First-principles data

Calculations on pyrochlore Nd2O7Zr2 with r2SCAN0 yield a lattice parameter a of 10.665 Å. Experimentally, it has a = 10.67 Å (pyrochlore).

With r2SCAN+D3, we obtain for FeGdO3 (Pnma, No. 62) an enthalpy of formation of -2.8 eV/atom. When it is measured, the formation enthalpy is -1370 kJ/mol (compiled experimental thermochemistry).

With LAK, we obtain for B2 ClCs (remark: without LO-TO splitting) a highest-frequency Γ mode without LO–TO splitting of 104 cm-1. In experiments on ClCs (Pm-3m), the highest zone-centre phonon is 101 cm⁻¹ (film, far-infrared transmission).

With HSE06, we obtain for Rh2Sm (Fd-3m, No. 227) a lattice parameter a of 7.528 Å. Experiment gives Rh2Sm (Fd-3m) a = 7.505 Å (diffraction).

Calculations on ceria (CeO2) (Fm-3m) with LDA yield a modulus of elasticity in shear (isotropic) of 87.6 GPa, an isotropic Young's modulus of 230 GPa, an effective isotropic Poisson ratio of 0.314, an elastic tensor component C11 of 377 GPa, an elastic tensor component C12 of 121 GPa and an elastic tensor component C13 of 121 GPa. In experiments on CeO2 (Fm-3m), the shear modulus is 82.7 GPa (cubic fluorite, ceramic, ultrasonic shear sound speed and XRD density), the Young's modulus is 200 GPa (ceramic, 297 K), the Poisson's ratio is 0.311 (cubic), the C11 is 403 GPa (Brillouin scattering) and the C12 is 105 GPa (fluorite, single crystal, 298 K).

With vdW-DF3-opt2, we obtain for halite (ClNa) a modulus of elasticity in shear (isotropic) of 16.8 GPa, an isotropic Young's modulus of 41.9 GPa, an effective isotropic Poisson ratio of 0.246, an elastic tensor component C11 of 60.6 GPa, an elastic tensor component C12 of 11.0 GPa and an elastic tensor component C13 of 11.0 GPa. In the lab, it shows a shear modulus of 14.5 GPa (rock salt, 300 K, Hill average of measured single-crystal elastic constants, Brillouin scattering), a Young's modulus of 39.96 GPa, a Poisson's ratio of 0.26 (rocksalt), a C11 of 49 GPa (rock-salt, 298 K) and a C12 of 12.4 GPa (rock-salt, single crystal, 298 K).

Calculations on AlO8Te2V (P21/c, No. 14) with LDA yield a calculated band gap E_g of 2.4 eV. Experimentally, AlO8Te2V (P21/c) has a band gap of 2.9 eV (UV-vis diffuse reflectance).

With HSE06 with spin-orbit coupling, we obtain for ThSi2-type BaGe2 (I41/amd, No. 141) (HSE06-optimized structure) a calculated band gap E_g of 0.0 eV. When BaGe2 (orthorhombic, Pnma) is measured, the band gap is 1.0 eV.

With HISS, we obtain for rhombohedral perovskite Cl3CsGe (r2SCAN+rVV10 optimized structure) a calculated band gap E_g of 2.8 eV.

With vdW-DF-cx, we obtain for AlCaN3Si (Cc, No. 9) a lattice parameter a of 9.875 Å, a unit-cell edge length b of 5.662 Å, a c-axis length of 5.045 Å and an angle between the a and c axes of 90.16 deg.

With PBE+D3, we obtain for L21 AlNi2Zr an atomic volume of 14 Å^3/atom.

With PBEsol, we obtain for P2S6Sn2 (Pc, No. 7) an enthalpy of formation of -0.4 eV/atom.